Calculated properties

DD-PBE0 gives RbKAuAs (P2_1/m, monoclinic) (in the unit cell of RbKAgAs) a calculated minimum direct band gap of 1.779 eV.
WC predicts that Rb2KCl3 (P-3m1, trigonal) has a formation energy per atom of -2.0 eV per atom.
HSE06 gives YZr3 (P-6m2) a density of states within about 0.2 eV of the Fermi energy of 0.812 states/eV per atom, a ⟨v_F⟩ of 3.048 10⁵ m/s, an isotropic shear modulus μ (Hill approximation) of 46.88 GPa, a Young's modulus (Voigt–Reuss–Hill average) of 116.9 GPa, a C11 of 145.1 GPa and a C12 of 45.55 GPa.
HSE12 gives VRh3 (Pm-3m, cubic) (under uniaxial strain of +1.5% in the [111] direction) (remark: without LO-TO splitting) a highest-frequency Γ mode without LO–TO splitting of 261 cm^-1.
LDA gives Ca3PI3 (Pmm2, orthorhombic) a harmonic mean of the directional hole effective masses of 1.054 mₑ.
PBEsol gives Ti2TaMo3 (Cmmm) (-1% uniaxial strain along [100]) a cell volume per atom of 16 Å³ per atom.
PET-OMAD-S (machine-learned potential) predicts that D022 VNi3 (I4/mmm, tetragonal) (+0.75% biaxial strain parallel to (001)) (remark: without LO-TO splitting) has a highest-frequency Γ mode without LO–TO splitting of 268 cm^-1.
AM05 gives MnCo2Al (Fm-3m) a magnetic moment of 1.0 Bohr magnetons per atom. In the lab, it shows a saturation moment per atom of 1.01 μB (bulk).
TASK predicts that Na2CuAs (Cmcm, orthorhombic) (under uniaxial strain of +1% in the [001] direction) has a calculated energy band gap of 1.3 eV.
r2SCAN gives Ti2RuCu (Fm-3m, cubic) a density of states within about 0.2 eV of the Fermi energy of 0.735 states/eV per atom, a ⟨v_F⟩ of 3.235 10⁵ m/s, a Drude plasma energy ħω_p averaged over directions of 3.871 eV and a bulk resistivity × MFP, directional mean of 11.23 10⁻¹⁶ Ω m².
r2SCAN gives BaRhAsO6 (P312) a cell volume per atom of 14 Å³ per atom.
r2SCAN gives ScPdCuGe2 (I-4m2, tetragonal) (-2.4% biaxial strain parallel to (001)) a calculated energy band gap of 0.0 eV.
LDA gives Sb3GaS3Se3 (R3) a m_e* of 0.65 mₑ.
rVV10 predicts that HfZrSnSe6 (P312, trigonal) has a frequency of the lowest Γ-point optical mode (negative values denote imaginary frequencies) of 34.42 cm^-1.
r2SCAN gives MnSi (Pm-3m, cubic) a cell volume per atom of 11 Å³ per atom. In the lab, MnSi (P213) shows a volume of 11.82 Å³/atom (diffraction).
PBEsol gives Na3H3I2ClBr3 (Cm) an average electronic part of the relative permittivity of 3.067 and a direction-averaged n(0) of 1.751.
r2SCAN predicts that BaCaAs2 (P-6m2, hexagonal) (under uniaxial strain of -1% in the [1-100] direction) has an E_strain of 0.594 meV atom⁻¹ and a uniaxial stress σ (positive in tension) of -0.599 GPa.
r2SCAN gives Ga2C (P6_3/mmc, hexagonal) a frequency of the lowest Γ-point optical mode (negative values denote imaginary frequencies) of 70.35 cm^-1.
r2SCAN gives BaSrSe2O6 (R-3, rhombohedral) (under uniaxial strain of +1% in the [1-100] direction) a frequency of the lowest Γ-point optical mode (negative values denote imaginary frequencies) of 73.17 cm^-1, an average electronic part of the relative permittivity of 3.020 and a direction-averaged n(0) of 1.738.
PET-MAD-S 1.6+D3(BJ) (machine-learned potential) gives LaFBr2 (P6_3/mmc, hexagonal) (under uniaxial strain of +1.5% in the [11-20] direction) a frequency of the lowest Γ-point optical mode (negative values denote imaginary frequencies) of 19.31 cm^-1.
rVV10 predicts that LiH2I (Pmmn, orthorhombic) has a m_e* of 0.73 mₑ.
GLLB-SC predicts that wurtzite ZnTe (P6_3mc, hexagonal) has a calculated energy band gap of 1.9 eV. In the lab, ZnTe (P63mc) shows a band gap of 2.3 eV (nanostructure, micro-photoluminescence of single nanowires at room temperature).
PBEsol predicts that GaNbO4 (I-4m2, tetragonal) has a harmonic mean of the directional hole effective masses of 1.234 mₑ, an isotropic shear modulus μ (Hill approximation) of 47.94 GPa, a Young's modulus (Voigt–Reuss–Hill average) of 132.1 GPa, a C11 of 329.8 GPa and a C12 of 137.2 GPa.
r2SCAN gives Hg4CdS5 (R3m, rhombohedral) (remark: doubtful: the gap is so narrow that the bands may be crossed or inverted) a calculated minimum direct band gap of 0.040 eV.
PBEsol gives AgCuZnSiSe4 (I-4, tetragonal) (+0.5% biaxial strain parallel to (100)) a calculated minimum direct band gap of 0.242 eV.
PBEsol gives Ga2AlNP2 (I-4m2, tetragonal) (under uniaxial strain of +3% in the [001] direction) a frequency of the lowest Γ-point optical mode (negative values denote imaginary frequencies) of 107.8 cm^-1, a lattice thermal conductivity (κ_xx + κ_yy + κ_zz)/3 at room temperature of 23.23 W m⁻¹ K⁻¹, a κ_L (⊥ c, 300 K) of 25.12 W m⁻¹ K⁻¹ and an average lattice thermal conductivity of the isotopically pure crystal at room temperature of 23.68 W m⁻¹ K⁻¹.
HSE06 gives SrRuP (P4/nmm, tetragonal) (-2.4% biaxial strain parallel to (001)) a frequency of the lowest Γ-point optical mode (negative values denote imaginary frequencies) of 83.27 cm^-1.
LDA predicts that TiV2Mo (F-43m, cubic) has a density of states within about 0.2 eV of the Fermi energy of 1.703 states/eV per atom and a ⟨v_F⟩ of 3.735 10⁵ m/s.
LC-ωPBE gives K3VO4 (I-42m, tetragonal) ((001) plane strained biaxially by +2%, remaining dimensions unchanged) a calculated energy band gap of 10.5 eV.
r2SCAN gives BC8 Si (-3% biaxial strain parallel to (001)) (remark: metallic, and in good metals electrons carry most of the heat; the lattice part leaves out scattering by electrons, so may be too high) a frequency of the lowest Γ-point optical mode (negative values denote imaginary frequencies) of 168.3 cm^-1, a lattice thermal conductivity (κ_xx + κ_yy + κ_zz)/3 at room temperature of 24.31 W m⁻¹ K⁻¹ and an average lattice thermal conductivity of the isotopically pure crystal at room temperature of 24.89 W m⁻¹ K⁻¹. Experiment gives unstrained Si (Ia-3) a thermal conductivity of 20 W/(m K) (polycrystal, 300 K, measured total).
PBEsol gives HfSi5C6 (R3) (+3% biaxial strain in the (0001) plane) a static dielectric constant ε_0 of 15.
vdW-DF2 gives chalcopyrite ZnSnAs2 (under uniaxial strain of -0.8% in the [001] direction) a cell volume per atom of 29 Å³ per atom. Measurements on unstrained ZnSnAs2 (I-42d) find a volume of 25.04 Å³/atom (diffraction).